| Formula | Symmetry | System | Functional | Result | measured |
|---|---|---|---|---|---|
| TaMoN | P4/nmm | -0.8% uniaxial strain along [100] | PET-MAD-S 1.6 (machine-learned potential) | V/N 12.3 Å³/atom | unstrained TaMoN (P4/nmm): volume 12.34 Å³/atom (diffraction) |
| In2Al2PBi3 | Pmm2 | - | PET-MAD-S 1.6 (machine-learned potential) | GH 23.02 GPa; E_VRH 59.10 GPa | - |